Q: What does r2SCAN+U+rVV10 give for the monoclinic Na2Cu(SO4)2(001) surface (C2/m)?
A: The surface energy is 0.27 J/m2.

Q: What does HSE give for SnWO4 (P21/c)?
A: The volume is 15.5 Å³/atom.
In the lab, SnWO4 (Pnna) shows a volume of 13.65 Å³/atom (diffraction).

Task: estimate the HSE result for Cu2CdO4 (Fddd).
Answer: calculated least direct gap 2.36 eV and calculated band gap with spin-orbit coupling 2.19 eV

Task: estimate the HSE result for monoclinic bismuth indium sulfide BiInS3 (P21/m).
Answer: calculated least direct gap 2.15 eV
In the lab, BiInS3 (Pnma) shows a band gap of 1.3 eV (film, 500 nm, optical absorption).

Task: estimate the r2SCAN+rVV10 result for PtVO4 (I41md).
Answer: largest atomic moment 0.83 μB, magnetisation 0.00 T and lead of parallel spins over the best other order -7 meV per magnetic atom

Q: What does r²SCAN give for orthorhombic manganese arsenide Mn5As3 (Imm2)?
A: The volume is 19.4 Å³/atom.

Task: estimate the HSE06+D3 result for rhombohedral intermetallic Pd2Cu2Zn (R3m).
Answer: formation energy -0.38 eV/atom

Task: estimate the r²SCAN result for the monoclinic calcium ruthenium aluminum boride Ca2Ru2Al2B(001) surface (C2/m).
Answer: work function 3.03 eV